Formula	Symmetry	Case	Theory	Volume per atom [Å³/atom]	observed
trigonal Sb2Se3	P-3m1	-	PET-OMat-S+D3(BJ) (machine-learned potential)	27	Sb2Se3 (Pnma): volume 27.09 Å³/atom (diffraction)
tetragonal CsRb2VO4	I-42m	at 2.5 GPa	r2SCAN+D3(BJ)-ATM	20	-
D03-ordered Fe3Al	-	-	DFT (r2SCAN)	12	-
orthorhombic PtTe5	Cmmm	at 4.5 GPa	r2SCAN+rVV10	27	-
D019 MoRh3	P6_3/mmc	-	DFT (LDA)	14	volume 14.02 Å³/atom (diffraction)
monoclinic Zr3S3SeTe2	Cm	+1.5% biaxial strain in the (001) plane	r2SCAN+D3(BJ)	27	-
tetragonal Tl2CdSnTe4	I-42m	-	PET-OMat-S (machine-learned potential)	44	-
L12 CrPd3	-	-0.5% uniaxial strain along [001]	PET-OMat-S (machine-learned potential)	15	-